Computed values

We ran DFT (r2SCAN) on MgCd$_{2}$Zn$_{2}$Te$_{5}$ (space group #160) and found that its calculated density is 5.245 g cm⁻³, its mean distance to the closest neighbouring atom is 2.727 Å, its unit-cell parameter a is 4.485 Å, its c-axis lattice parameter is 55.48 Å and its average Te-site bond length (4 nearest neighbors) is 2.758 Å.
In the lab, Ba2Cu2ZnO2Se2 (I4/mmm) shows a = 4.209, c = 19.034 Å (295 K, powder X-ray diffraction). We ran DFT (r2SCAN) on Ba2Cu2ZnO2Se2 (space group I4/mmm) and found that its calculated density is 6.566 g cm⁻³, its mean distance to the closest neighbouring atom is 2.414 Å, its unit-cell parameter a is 4.147 Å, its c-axis lattice parameter is 19.32 Å and its average Zn-site bond length (4 nearest neighbors) is 2.074 Å.
Experimentally, MoP (hexagonal, P-6m2) has a density of 7.34 g/cm³ (298 K). We ran DFT (r2SCAN) on MoP (space group Fm-3m) and found that its calculated density is 6.997 g cm⁻³, its mean distance to the closest neighbouring atom is 2.470 Å, its unit-cell parameter a is 4.939 Å and its minimum distance from Mo to any other atom is 2.470 Å.
When TaGa$_{2}$Al$_{3}$ (space group #115) is calculated with DFT (r2SCAN), the calculated density is 6.628 g cm⁻³, the mean distance to the closest neighbouring atom is 2.609 Å, the unit-cell parameter a is 3.889 Å, the c-axis lattice parameter is 6.648 Å and the average Ta-site bond length (12 nearest neighbors) is 2.803 Å.
We ran DFT (r2SCAN) on AuInAt$_{4}$ (space group #82) and found that its calculated density is 7.100 g cm⁻³, its mean distance to the closest neighbouring atom is 2.860 Å, its unit-cell parameter a is 6.557 Å, its c-axis lattice parameter is 12.53 Å and its average Au-site bond length (4 nearest neighbors) is 2.881 Å.
When NiCu (space group #221) is calculated with DFT (r2SCAN), the calculated density is 9.299 g cm⁻³, the mean distance to the closest neighbouring atom is 2.420 Å, the unit-cell parameter a is 2.795 Å and the average Ni-site bond length (8 nearest neighbors) is 2.420 Å.
We ran DFT (r2SCAN) on CsRbMg$_{2}$Sb$_{2}$ (space group #99) and found that its calculated density is 3.960 g cm⁻³, its mean distance to the closest neighbouring atom is 3.219 Å, its unit-cell parameter a is 4.919 Å, its c-axis lattice parameter is 8.847 Å and its average Sb-site bond length (4 nearest neighbors) is 2.935 Å.
When Ga$_{3}$AlAsSb$_{2}$P (space group #6) is calculated with hybrid DFT (HSE06), the calculated density is 4.849 g cm⁻³, the mean distance to the closest neighbouring atom is 2.466 Å, the unit-cell parameter a is 5.829 Å, the lattice parameter b is 4.143 Å, the c-axis lattice parameter is 8.302 Å and the angle β between the conventional lattice vectors a and c is 90.13 °.
We ran DFT-PBEsol on Sr$_{2}$TlTaO$_{6}$ (space group #12) and found that its calculated density is 7.812 g cm⁻³, its mean distance to the closest neighbouring atom is 2.109 Å, its unit-cell parameter a is 10.01 Å, its lattice parameter b is 5.804 Å, its c-axis lattice parameter is 5.861 Å and its angle β between the conventional lattice vectors a and c is 124.9 °.
When Cd$_{2}$Mg$_{3}$STe$_{4}$ (space group #160) is calculated with DFT (r2SCAN), the calculated density is 4.326 g cm⁻³, the mean distance to the closest neighbouring atom is 2.720 Å, the unit-cell parameter a is 4.499 Å, the c-axis lattice parameter is 55.19 Å and the average Mg-site bond length (4 nearest neighbors) is 2.780 Å.
When ZrAu2Zn (space group P4/mmm) is calculated with DFT-PBEsol, the calculated density is 13.35 g cm⁻³, the mean distance to the closest neighbouring atom is 2.771 Å, the unit-cell parameter a is 3.106 Å, the c-axis lattice parameter is 7.099 Å and the average Zr-site bond length (14 nearest neighbors) is 3.075 Å.
We ran DFT (r2SCAN) on Na$_{2}$MgGeTe$_{4}$ (space group #121) and found that its calculated density is 4.505 g cm⁻³, its mean distance to the closest neighbouring atom is 2.842 Å, its unit-cell parameter a is 8.253 Å, its c-axis lattice parameter is 7.071 Å and its average Na-site bond length (10 nearest neighbors) is 3.524 Å.
When Sc$_{4}$PS$_{3}$ (space group #221) is calculated with DFT (r2SCAN), the calculated density is 3.537 g cm⁻³, the mean distance to the closest neighbouring atom is 2.621 Å, the unit-cell parameter a is 5.243 Å, the average distance from S to its 6 nearest neighbors is 2.621 Å and the average distance from P to its 6 nearest neighbors is 2.621 Å.
When InSnP (space group #216) is calculated with DFT (r2SCAN), the calculated density is 5.363 g cm⁻³, the mean distance to the closest neighbouring atom is 2.985 Å, the unit-cell parameter a is 6.894 Å and the average P-site bond length (4 nearest neighbors) is 2.985 Å.
We ran rVV10 on PNO2Cl6 (space group C2/m) and found that its calculated density is 2.282 g cm⁻³, its mean distance to the closest neighbouring atom is 1.875 Å, its unit-cell parameter a is 10.82 Å, its lattice parameter b is 6.654 Å, its c-axis lattice parameter is 5.918 Å and its angle β between the conventional lattice vectors a and c is 98.42 °.
We ran DFT (r2SCAN) on NbNi5 (space group P-62m) and found that its calculated density is 9.288 g cm⁻³, its mean distance to the closest neighbouring atom is 2.486 Å, its unit-cell parameter a is 4.434 Å, its c-axis lattice parameter is 4.058 Å and its average Nb-site bond length (12 nearest neighbors) is 2.570 Å.
We ran DFT (r2SCAN) on Li2Sc2STe3 (space group C2) and found that its calculated density is 3.497 g cm⁻³, its mean distance to the closest neighbouring atom is 2.590 Å, its unit-cell parameter a is 13.84 Å, its lattice parameter b is 6.320 Å, its c-axis lattice parameter is 6.317 Å and its angle β between the conventional lattice vectors a and c is 117.0 °.
We ran DFT (r2SCAN) on YCuInAl4 (space group P4/mmm) and found that its calculated density is 4.725 g cm⁻³, its mean distance to the closest neighbouring atom is 2.696 Å, its unit-cell parameter a is 4.365 Å, its c-axis lattice parameter is 6.922 Å and its average Cu-site bond length (8 nearest neighbors) is 2.554 Å.
When Ni$_{4}$Zn$_{3}$Al (space group #139) is calculated with DFT (r2SCAN), the calculated density is 8.187 g cm⁻³, the mean distance to the closest neighbouring atom is 2.484 Å, the unit-cell parameter a is 3.788 Å, the c-axis lattice parameter is 12.95 Å and the average Ni-site bond length (12 nearest neighbors) is 2.554 Å.
We ran DFT (r2SCAN) on Ge$_{4}$S$_{2}$SeTe (space group #99) and found that its calculated density is 5.067 g cm⁻³, its mean distance to the closest neighbouring atom is 2.522 Å, its unit-cell parameter a is 4.001 Å, its c-axis lattice parameter is 11.49 Å and its average Ge-site bond length (6 nearest neighbors) is 2.860 Å.
When GeTiO$_{3}$ (space group #148) is calculated with DFT (r2SCAN), the calculated density is 3.856 g cm⁻³, the mean distance to the closest neighbouring atom is 1.907 Å, the unit-cell parameter a is 4.977 Å and the average Ge-site bond length (6 nearest neighbors) is 2.691 Å.
As measured, Na3SeH (Pm-3m) has a = 4.559 Å (cubic antiperovskite, 300 K, synchrotron powder XRD). We ran hybrid DFT (HSE06) on antiperovskite Na$_{3}$SeH and found that its calculated density is 2.690 g cm⁻³, its mean distance to the closest neighbouring atom is 2.444 Å, its unit-cell parameter a is 4.513 Å and its average Na-site bond length (2 nearest neighbors) is 2.257 Å.
We ran r²SCAN+D3(BJ) on BiInS3 (space group Cmc21) and found that its calculated density is 5.218 g cm⁻³, its mean distance to the closest neighbouring atom is 2.524 Å, its unit-cell parameter a is 4.061 Å, its lattice parameter b is 20.07 Å, its c-axis lattice parameter is 6.557 Å and its average Bi-site bond length (6 nearest neighbors) is 2.819 Å.
We ran DFT (r2SCAN) on CaTaVO$_{6}$ (space group #8) and found that its calculated density is 5.218 g cm⁻³, its mean distance to the closest neighbouring atom is 1.860 Å, its unit-cell parameter a is 9.632 Å, its lattice parameter b is 3.729 Å, its c-axis lattice parameter is 7.181 Å and its angle β between the conventional lattice vectors a and c is 114.8 °.